DFT results

With r²SCAN+D3(BJ), we obtain for rhombohedral ReSTe (space group R3m) a density of electronic states g(E) within roughly 0.2 eV on either side of the Fermi level of 0.748 states/eV per atom and a ⟨vF⟩ of 3.126 10⁵ m/s. Calculations on PtNi5 (space group P2/m) (+1.5% uniaxial strain along [010]) with optB88-vdW yield a density of electronic states g(E) within roughly 0.2 eV on either side of the Fermi level of 1.679 states/eV per atom, a spin polarization P close to the Fermi level of -74.81 % and a largest atomic spin magnetic moment of 0.696 μB. Calculations on hexagonal hafnium diboride (space group P6/mmm) (P = 16 GPa) with PBE yield a density of electronic states g(E) within roughly 0.2 eV on either side of the Fermi level of 0.089 states/eV per atom. In the lab, PdFe (P4/mmm) shows an ordered moment of 2.9 μB (for Fe, neutron diffraction). With PBEsol, we obtain for rhombohedral PdFe (space group R-3m) a density of electronic states g(E) within roughly 0.2 eV on either side of the Fermi level of 0.836 states/eV per atom, a ⟨vF⟩ of 3.942 10⁵ m/s, a spin polarization P close to the Fermi level of -66.79 % and a largest atomic spin magnetic moment of 2.855 μB. With PBE, we obtain for hexagonal MgSc7 (space group P-6m2) ((0001) plane strained biaxially by -1.2%) a density of electronic states g(E) within roughly 0.2 eV on either side of the Fermi level of 1.882 states/eV per atom. Calculations on trigonal GeSn2C3 (space group P3m1) with rev-vdW-DF2 yield a density of electronic states g(E) within roughly 0.2 eV on either side of the Fermi level of 0.247 states/eV per atom. Calculations on monoclinic VPtTe4 (space group C2/m) (under uniaxial strain of -2.25% in the [001] direction) with LDA yield a density of electronic states g(E) within roughly 0.2 eV on either side of the Fermi level of 0.636 states/eV per atom, a spin polarization P close to the Fermi level of 32.31 % and a largest atomic spin magnetic moment of 1.295 μB. With PBEsol, we obtain for monoclinic NbWGe2Si2 (space group Cm) ((001) plane strained biaxially by +2%) a density of electronic states g(E) within roughly 0.2 eV on either side of the Fermi level of 0.269 states/eV per atom, a ΔE vs. the undeformed cell of 13.26 meV/atom and an average in-plane stress (tensile positive) of 7.276 GPa. With PBE, we obtain for hexagonal Hf2P (space group P-62m) a density of electronic states g(E) within roughly 0.2 eV on either side of the Fermi level of 0.684 states/eV per atom. Calculations on orthorhombic Ag2CuSn (space group Pmm2) ((001) plane strained biaxially by +2%) with LDA (remark: doubtful: the k-mesh, or the interpolation on it, may be too coarse) yield a density of electronic states g(E) within roughly 0.2 eV on either side of the Fermi level of 0.264 states/eV per atom. With PBE, we obtain for fcc Fe (space group Fm-3m) (remark: not the ground state; doubtful) a density of electronic states g(E) within roughly 0.2 eV on either side of the Fermi level of 1.571 states/eV per atom. With PBE, we obtain for tetragonal BaNbMnSb2 (space group I-4m2) (constrained to the BaNbMnAs2 lattice) a density of electronic states g(E) within roughly 0.2 eV on either side of the Fermi level of 0.520 states/eV per atom, a spin polarization P close to the Fermi level of -22.33 % and a largest atomic spin magnetic moment of 3.099 μB. Calculations on Hg2SSe (space group R-3m) with rVV10 yield a density of electronic states g(E) within roughly 0.2 eV on either side of the Fermi level of 0.540 states/eV per atom, a ⟨vF⟩ of 4.852 10⁵ m/s and an energy relative to the Amm2 phase of -86.88 meV/atom. Calculations on monoclinic NbMo3N4 (space group P2/m) with LDA yield a density of electronic states g(E) within roughly 0.2 eV on either side of the Fermi level of 0.490 states/eV per atom. Calculations on hexagonal WPCl (space group P-6m2) with rSCAN yield a density of electronic states g(E) within roughly 0.2 eV on either side of the Fermi level of 0.625 states/eV per atom. Calculations on rhombohedral ordered Zr0.5Ti0.5Ge (space group R-3m) (uniaxially strained by +1.6% along [0001], zero transverse strain) with PBE yield a density of electronic states g(E) within roughly 0.2 eV on either side of the Fermi level of 0.288 states/eV per atom, a ΔE vs. the undeformed cell of 1.681 meV/atom and a stress along the uniaxial loading direction (positive for tension) of 1.922 GPa. Calculations on tetragonal TiTaCo6 (space group P4/mmm) with LDA yield a density of electronic states g(E) within roughly 0.2 eV on either side of the Fermi level of 1.098 states/eV per atom. With PBE, we obtain for B11 TiCu (uniaxially strained by +1.6% along [100], zero transverse strain) a density of electronic states g(E) within roughly 0.2 eV on either side of the Fermi level of 0.633 states/eV per atom, a ⟨vF⟩ of 3.702 10⁵ m/s, a ΔE vs. the undeformed cell of 1.355 meV/atom and a stress along the uniaxial loading direction (positive for tension) of 2.772 GPa. Calculations on rhombohedral Si5C3Ge2 (space group R3m) with r2SCAN yield a density of electronic states g(E) within roughly 0.2 eV on either side of the Fermi level of 0.136 states/eV per atom. With WC, we obtain for Hf2WSiC4 (space group P3m1) (at 2 GPa) a density of electronic states g(E) within roughly 0.2 eV on either side of the Fermi level of 0.409 states/eV per atom. Experiment gives FeB (Pnma) an ordered moment of 1.1 μB (for Fe, 4 K, magnetisation). Calculations on B27 iron monoboride (ferromagnetic) with PBE yield a density of electronic states g(E) within roughly 0.2 eV on either side of the Fermi level of 0.793 states/eV per atom, a spin polarization P close to the Fermi level of -70.88 % and a largest atomic spin magnetic moment of 1.245 μB. Calculations on Pb2Ga (space group I4/mmm) with SCAN (remark: doubtful) yield a density of electronic states g(E) within roughly 0.2 eV on either side of the Fermi level of 0.401 states/eV per atom and a ⟨vF⟩ of 13.25 10⁵ m/s. Calculations on hexagonal silicon carbide (space group P-6m2) with r2SCAN yield a density of electronic states g(E) within roughly 0.2 eV on either side of the Fermi level of 0.085 states/eV per atom. Calculations on orthorhombic ZrCr3N4 (space group Cmmm) (P = 9 GPa) with PBE (remark: doubtful) yield a density of electronic states g(E) within roughly 0.2 eV on either side of the Fermi level of 0.484 states/eV per atom. Calculations on hexagonal NbMoS2Se2 (space group P-6m2) (ε_biax = +3% in the (0001) plane, all other strains zero) with rev-vdW-DF2 yield a density of electronic states g(E) within roughly 0.2 eV on either side of the Fermi level of 0.537 states/eV per atom, a ΔE vs. the undeformed cell of 22.91 meV/atom and an average in-plane stress (tensile positive) of 6.027 GPa. With PBE, we obtain for rhombohedral Hf2Ti2CrC5 (space group R-3m) (remark: doubtful) a density of electronic states g(E) within roughly 0.2 eV on either side of the Fermi level of 0.257 states/eV per atom. Calculations on tetragonal Cu3AsSe4 (space group I-42m) (under uniaxial strain of -1.5% in the [100] direction) with PW91 yield a density of electronic states g(E) within roughly 0.2 eV on either side of the Fermi level of 0.334 states/eV per atom. Calculations on C15 YRh2 with PBEsol yield a density of electronic states g(E) within roughly 0.2 eV on either side of the Fermi level of 0.556 states/eV per atom. Calculations on omega-phase titanium (P = 2 GPa) with PBE yield a density of electronic states g(E) within roughly 0.2 eV on either side of the Fermi level of 0.966 states/eV per atom and a ⟨vF⟩ of 2.258 10⁵ m/s. Calculations on VMoN2 (space group P-6m2) with r2SCAN yield a density of electronic states g(E) within roughly 0.2 eV on either side of the Fermi level of 0.474 states/eV per atom and a ⟨vF⟩ of 4.211 10⁵ m/s. With PBEsol, we obtain for η-Cu2In (space group P63/mmc) (at 2.5 GPa) a density of electronic states g(E) within roughly 0.2 eV on either side of the Fermi level of 0.189 states/eV per atom. With r2SCAN, we obtain for CsCl-type ZrCu ((001) plane strained biaxially by -1.5%) a density of electronic states g(E) within roughly 0.2 eV on either side of the Fermi level of 1.365 states/eV per atom, a ⟨vF⟩ of 2.959 10⁵ m/s and an average in-plane stress (tensile positive) of -0.835 GPa.